Calculations on AlGa<sub>2</sub>As<sub>3</sub> (Imm2) with r²SCAN yield a lowest ω<sub>opt</sub>(Γ) (< 0 if imaginary) of 82.67 cm-1.
Calculations on WTiBi<sub>2</sub>O<sub>8</sub> (C2) with PET-OMat-S+D3(BJ) (machine-learned potential) yield a bulk modulus B of 141 GPa.
Calculations on HfS<sub>2</sub> (hafnium(IV) sulfide) (P2<sub>1</sub>/c) with r²SCAN yield a lowest ω<sub>opt</sub>(Γ) (< 0 if imaginary) of 73.71 cm-1.
With GGA-PBEsol, we obtain for NiCoB (Ima2) ((001) plane strained biaxially by +0.8%) a cell length a of 4.190 Å, a b of 4.955 Å, a cell parameter along the c axis of 4.885 Å, a mass density of 8.411 g/cm^3, a ⟨d<sub>NN</sub>⟩ of 2.100 Å and a shortest Co–X distance (X in the first shell) of 2.096 Å.
In experiments on Ga2O3 (C2/m), the volume is 10.44 Å³/atom (273 K, diffraction). Calculations on Ga<sub>2</sub>O<sub>3</sub> (gallium sesquioxide) (R-3) with GGA-PBEsol yield a volume per atom of 10.2 Å³ per atom.
Calculations on ZrWSiN (R3m) (at 20 GPa) with PET-MAD-S 1.6 (machine-learned potential) (remark: doubtful: it relaxed to a cell whose proportions differ from the given one's by over 8%) yield a volume per atom of 12.7 Å³ per atom.
Calculations on TiNbTa<sub>4</sub>C<sub>4</sub> (C2/m) with GGA-PBE yield an average DOS within approximately ±0.2 eV of the Fermi level of 0.277 states/eV per atom.
With r²SCAN, we obtain for TiBi<sub>2</sub>CoO<sub>6</sub> (C2/c) a maximum local spin moment of 2.670 μ_B.